Computed values

ordered Ta0.5Nb0.5N in Imm2, orthorhombic, biaxially strained by -1.5% in the (001) plane
functional: PET-MAD-S 1.6 (machine-learned potential)
strain-induced change in total energy: 11.89 meV per atom
average in-plane normal stress (+ tensile, − compressive): -11.62 GPa

Mg2SiO4 in I4/mmm, at 10 GPa
functional: rigid-ion Morse (force field)
cell volume per atom: 9.1 Å3/atom
experiment: Mg2SiO4 (Pnma) at ambient pressure: volume = 10.37 Å³/atom (298 K, diffraction)

ordered Ge0.2Si0.8C in I-4, tetragonal
functional: r2SCAN
remark: without LO-TO splitting
highest optical phonon frequency at Γ: 858 1/cm

GeSi2 in P-3m1, trigonal, biaxially strained by +2% in the (0001) plane
functional: PBE
reciprocal of the direction-averaged inverse hole effective mass: 0.207 m₀
strain-induced change in total energy: 9.924 meV per atom
average in-plane normal stress (+ tensile, − compressive): 3.571 GPa

Sn5SiGe6 in P31m, trigonal, biaxially strained by +1% in the (0001) plane
functional: PBE
a: 7.537 angstrom
c-axis length: 7.048 angstrom
calculated density: 5.064 g/cm3
average nearest-neighbor distance: 2.589 angstrom
shortest Sn nearest-neighbour distance: 2.674 angstrom
distance from tin to the furthest atom in its first coordination sphere: 2.735 angstrom

ordered Sn0.2Si0.8C in R3m, rhombohedral, shear strain of +6.75% between the [1-100] and [0001] directions
functional: PBE
conduction-band effective mass: 0.40 m₀

Hf3ZrO8 in Immm
functional: r2SCAN
theoretical smallest direct gap: 4.237 eV

ordered Sc0.6In0.4N in I4/mmm, tetragonal, biaxially strained by +0.75% in the (110) plane
functional: MACE-MPA-0 (machine-learned potential)
cell volume per atom: 12.2 Å3/atom

ZnTe in F-43m
functional: HSE06@PBE
theoretical smallest direct gap: 1.910 eV
experiment: band gap = 2.28 eV (zincblende, 300 K)

YTaO4 in P2_1/c, monoclinic
functional: r2SCAN+rVV10
theoretical energy band gap: 4.19 eV
experiment: YTaO4 (phase not stated): optical gap = 5.1 eV (undoped, absorption and luminescence spectra)

CsH2SbO4 in P21, -1.5% biaxial strain in the (001) plane
functional: PBE
a: 5.085 angstrom
unit-cell edge length b: 6.917 angstrom
c-axis length: 8.576 angstrom
calculated density: 3.637 g/cm3
average nearest-neighbor distance: 1.521 angstrom
shortest Sb nearest-neighbour distance: 1.881 angstrom

Te-I, +1% axial strain in the [11-20] direction
functional: r2SCAN
remark: doubtful: the gap is so narrow that the bands may be crossed or inverted
theoretical energy band gap: 0.14 eV
experiment: unstrained Te (trigonal, P3121): band gap = 0.32 eV (quoted from earlier literature)

LiHO in Pmc2_1, orthorhombic
functional: r2SCAN
conduction-band effective mass: 0.54 m₀

Hf2ZrAl in Pmm2, orthorhombic, biaxially strained by -1.6% in the (010) plane
functional: PBEsol
density of states N(E) averaged over approximately E_F ± 0.2 eV: 0.868 states/eV per atom
average Fermi velocity: 2.636 10⁵ m/s
strain-induced change in total energy: 6.242 meV per atom
average in-plane normal stress (+ tensile, − compressive): -3.038 GPa

brookite TiO2 in Pbca, +1.6% biaxial strain in the (010) plane, other dimensions held
functional: PBE
theoretical smallest direct gap: 2.473 eV
experiment: unstrained TiO2 (brookite, Pbca): band gap = 3.2 eV

Zr5CN4 in C2/m
functional: LDA
density of states N(E) averaged over approximately E_F ± 0.2 eV: 0.305 states/eV per atom

Ga2SeS in P63mc, +1% uniaxial strain along [1-100]
functional: PBE+D3(BJ)
lowest Γ-point phonon frequency excluding acoustic modes (imaginary reported as negative): 23.97 1/cm

ordered NaTa0.5Nb0.5O3 in R3, rhombohedral
functional: PBEsol
cell volume per atom: 12.9 Å3/atom

Sc2InAl2N5 in R-3m
functional: PBEsol
cell volume per atom: 10.3 Å3/atom

SrCu2Sb2 in P4/nmm, tetragonal, biaxially strained by -1% in the (001) plane
functional: PET-OMAD-S (machine-learned potential)
strain-induced change in total energy: 1.403 meV per atom
average in-plane normal stress (+ tensile, − compressive): -1.073 GPa

Co2OS in R-3m, rhombohedral, in the ferromagnetic phase
functional: PBEsol
density of states N(E) averaged over approximately E_F ± 0.4 eV: 1.131 states/eV per atom
spin polarization near the Fermi level: -51.88 %
largest local spin magnetic moment μ_spin: 1.160 μB

monoclinic InSe in C2/m, monoclinic
functional: LDA
theoretical energy band gap: 0.46 eV
experiment: InSe (phase not stated): band gap = 1.3 eV (300 K)

BiNbC2 in P6_3mc, hexagonal, pressurized to 1 GPa
functional: r2SCAN+D3(BJ)
reciprocal of the direction-averaged inverse hole effective mass: 0.395 m₀

TiPt2CoSi4 in Pm, monoclinic
functional: PBEsol
density of states N(E) averaged over approximately E_F ± 0.2 eV: 0.397 states/eV per atom

MoCrS4 in P-6m2, hexagonal
functional: PBE+D3(BJ)
a: 3.087 angstrom
c-axis length: 11.97 angstrom
calculated density: 4.641 g/cm3
average nearest-neighbor distance: 2.342 angstrom
shortest Mo nearest-neighbour distance: 2.387 angstrom
distance from molybdenum to the furthest atom in its first coordination sphere: 2.387 angstrom

CdZnS2 in P63mc, -2% biaxial strain in the (10-10) plane
functional: PBEsol
remark: doubtful
static ε_r: 9.3

ordered Ge1.5Si1.5N4 in R-3m, rhombohedral
functional: PET-MAD-S 1.6+D3(BJ) (machine-learned potential)
shear modulus (VRH average): 212.8 GPa
modulus of elasticity (Hill average): 507.6 GPa
second-order elastic constant C11: 602.0 GPa
second-order elastic constant C12: 129.6 GPa
second-order elastic constant C13: 88.16 GPa
second-order elastic constant C33: 662.2 GPa

Sc3GaO6 in R3, rhombohedral, constrained to the In3GaO6 lattice
functional: PBE
theoretical energy band gap: 3.82 eV

Na4AgF3Br2 in Immm, orthorhombic, -1% axial strain in the [010] direction
functional: PBEsol
a: 3.598 angstrom
unit-cell edge length b: 5.414 angstrom
c-axis length: 18.61 angstrom
calculated density: 3.816 g/cm3
average nearest-neighbor distance: 2.450 angstrom
shortest Br nearest-neighbour distance: 2.742 angstrom

MoRe3S4Te4 in R3m, +1.5% biaxial strain in the (0001) plane
functional: PBE
a: 7.278 angstrom
c-axis length: 17.69 angstrom
calculated density: 7.936 g/cm3
average nearest-neighbor distance: 2.515 angstrom
shortest S nearest-neighbour distance: 2.349 angstrom
distance from sulfur to the furthest atom in its first coordination sphere: 2.357 angstrom

LiAu2H6 in P321, trigonal
functional: PET-OMat-S (machine-learned potential)
remark: without LO-TO splitting
highest optical phonon frequency at Γ: 1279 1/cm

ordered CuSn0.5Ge0.5O3 in R3, rhombohedral
functional: PBEsol
remark: without LO-TO splitting
highest optical phonon frequency at Γ: 655 1/cm